r²SCAN predicts that TaFeP [Pnma, No. 62] has a computed band-gap energy of 0.00 eV.
MS1 predicts that TiTa$_{3}$Nb$_{2}$Ge$_{3}$ [R3, No. 146] has a density of states within about 0.4 eV of the Fermi energy of 0.517 states/eV per atom.
GGA-PBEsol gives ZrPt$_{5}$ [P2/m, No. 10] a density of states within about 0.4 eV of the Fermi energy of 0.740 states/eV per atom.
HSE predicts that a (10$\bar{1}$0)-oriented surface of ZnBi$_{2}$O$_{6}$ [P$\bar{3}$1m, No. 162] (9.5 Å thick film) has a computed band-gap energy of 1.83 eV. In experiments on bulk ZnBi2O6 (P42/mnm), the band gap is 1.7 eV (powder, optical band gap).
r²SCAN+SOC gives La substituting for Ca (next to 4 Au and 3 Pt) in Ca2PtAu [Amm2] (1 in 12) (remark: doubtful: it includes the strain energy of another functional's geometry) a substitution energy of -0.45 eV.
r²SCAN gives KRbMnF$_{5}$ [Pmmm, No. 47] a bulk modulus B$_{0}$ of 26 GPa.
DFT-LDA gives Ni at the Pt position ($\mathrm{Ni_{Pt}}$) in a sheet of PtPdTe$_{3}$S (substituted fraction x = 1/4) a density of states within about 0.4 eV of the Fermi energy of 0.458 states/eV per atom.
r²SCAN+rVV10 predicts that a neutral Cu-on-Ni antisite (next to 1 Cu and 11 Ni) in Ni8Cu [I4/mmm] (27-atom cell) has a density of states within about 0.4 eV of the Fermi energy of 1.127 states/eV per atom, a spin polarization P close to the Fermi level of -73.36 %, a total spin moment per cell of 16.42 μ_B and a maximum spin magnetic moment on a single atom of 0.771 μ_B.